Computed values

Compound  Space group  Case  Theory  Remark  Result  measured
UGa₃  Pm3̄m  -  r²SCAN  -  atomic volume 19.3 A^3/atom  volume = 19.16 Å³/atom (diffraction)
Sn3SeTe2  I4/mmm  -  WC  -  formation energy per atom -0.37 eV per atom  -
Mg₃Sn₃Se₂Te₄  C2/m  +1% strain applied along the [001] axis  HSE06  -  largest Te–ligand distance in the first coordination shell 3.254 Å  -
K₄ThO₄  C2/m  -  PBEsol  -  static dielectric constant ε_0 10.0  -
MnFe₃Pd₃Ni  Pmm2  pressure: 2 GPa  r²SCAN  -  largest Fe–ligand distance in the first coordination shell 2.854 Å; dilatation ΔV/V -1.115 %  -
HfVS₄  C2/m  constrained to the HfSnS₄ lattice  HSE06+D3(BJ)  -  magnetization M 0.17 μB/atom  -
MgGa₂SnN₄  Amm2  -  HSE06  doubtful: the k-mesh, or the interpolation on it, may be too coarse  optical reflectivity at a wavelength of 589 nm 16.18 %; RI at 589 nm 2.339; extinction coefficient at 589 nm 0.116  -
FeCoMn  Pnma  +2% uniaxial strain along [010]  r²SCAN  -  lattice parameter along the a axis 4.225 Å; b-axis lattice constant 3.941 Å; c-axis lattice parameter 7.293 Å; volumetric mass density 9.282 g/cm³; average distance from each atom to its closest neighbor 2.414 Å; minimum first-shell distance around Fe 2.411 Å  -
NiCo₂Sn₂  Pmma  -  MACE-MPA-0 (machine-learned potential)  -  Voigt–Reuss–Hill shear modulus 56.68 GPa; aggregate Young's modulus Y (VRH) 151.0 GPa; Poisson's ratio (Hill) 0.333; longitudinal wave speed c_L in a polycrystal 4.972 km s⁻¹; transverse elastic wave velocity in the polycrystal 2.490 km s⁻¹; θ_D from the mean sound velocity 336.9 K  -
Co₅Ga₄Al  P4/mmm  +1.5% strain applied along the [110] axis  LDA  -  computed VBM–CBM gap 0.00 eV  -
paraguanajuatite (Bi₂Se₃)  -  -  GFN1-xTB (tight binding)  -  atomic volume 25.7 A^3/atom  volume = 28.38 Å³/atom (diffraction)
Pd₃CoPtNi₅  Pm  -  r²SCAN  -  magnetization M 0.75 μB/atom  -
RhPtAg2Al4  P4mm  -  vdW-DF-cx  doubtful: it includes the strain energy of another functional's geometry  formation energy per atom -0.49 eV per atom  -
Zr₅Si₄  R3̄m  biaxially strained by +2.25% in the (0001) plane  PET-OMAD-S (machine-learned potential)  -  atomic volume 19.8 A^3/atom  -
SrNiPdGaSi  Pma2  -  r²SCAN  -  formation energy per atom -0.63 eV per atom  -
CrSi  P213  -4.5% uniaxial strain along [110]  HSE06  -  computed VBM–CBM gap 0.00 eV  unstrained CrSi (P213): band gap = 0 eV (metallic, no gap)
CoPd₂  Cmcm  parallel spin configuration  r²SCAN  -  magnetization M 0.92 μB/atom  -
BaSr2FeO5  Immm  no spin  PBEsol  -  lattice parameter along the a axis 3.652 Å; b-axis lattice constant 5.896 Å; c-axis lattice parameter 11.63 Å; volumetric mass density 5.945 g/cm³; average distance from each atom to its closest neighbor 2.143 Å  -
Lu₂SnO  P4/nmm  +3% strain applied along the [110] axis  r²SCAN  -  near-Fermi-level density of states (DOS, window half-width ≈ 0.2 eV) 0.118 states/eV per atom; E_strain 10.58 meV/atom; σ (uniaxial, tension positive) 5.671 GPa  -
Zr₂SnC MAX phase  -  -  MACE-MPA-0 (machine-learned potential)  -  incompressibility 157 GPa  -
PbZnTe₂  R3m  biaxially strained by -1% in the (0001) plane  rSCAN  -  computed VBM–CBM gap 0.97 eV  -
ZrSe₂O₆  P3̄m1  -  SCAN+rVV10  -  atomic volume 15.5 A^3/atom  -
SrMg2Cu2  I4/mmm  -  HSE06  -  formation energy per atom -0.06 eV per atom  -
In₃S₄  C2/m  -  PBEsol  without LO-TO splitting  highest optical phonon frequency at Γ 282 1/cm  -
LiAlSiGeO₆  P2  biaxially strained by +1% in the (010) plane  PET-OMat-S (machine-learned potential)  -  E_strain 0.965 meV/atom; avg. in-plane stress (+ = tension) 1.116 GPa  -
SrMg2Ag2  I4/mmm  -  rev-vdW-DF2  -  near-Fermi-level density of states (DOS, window half-width ≈ 0.2 eV) 0.545 states/eV per atom  -
Ca₂MgNi₄Al₃  P4̄m2  +0.8% strain applied along the [001] axis  PBEsol  doubtful  near-Fermi-level density of states (DOS, window half-width ≈ 0.2 eV) 0.597 states/eV per atom  -
CFN  Pmmn  -  HLE17  doubtful  directionally averaged hole effective mass (harmonic mean) 3.397 m0  -
FePtPdMn  I4̄m2  -  PBEsol  -  atomic volume 13.6 A^3/atom  -
Hf₂Ir₂Co₂InSn  P4̄m2  constrained to the Hf₂Ir₂Co₂ZnIn lattice  r²SCAN  -  magnetization M 0.38 μB/atom  -
AgAlSe₂  Amm2  -  r²SCAN  -  lattice parameter along the a axis 8.363 Å; b-axis lattice constant 8.118 Å; c-axis lattice parameter 11.79 Å; volumetric mass density 4.860 g/cm³; average distance from each atom to its closest neighbor 2.434 Å  AgAlSe2 (chalcopyrite, I-42d): density = 5.07 g/cm³ (X-ray)
LaZrC₂  R3̄m  -  r²SCAN  -  formation energy per atom -0.32 eV per atom  -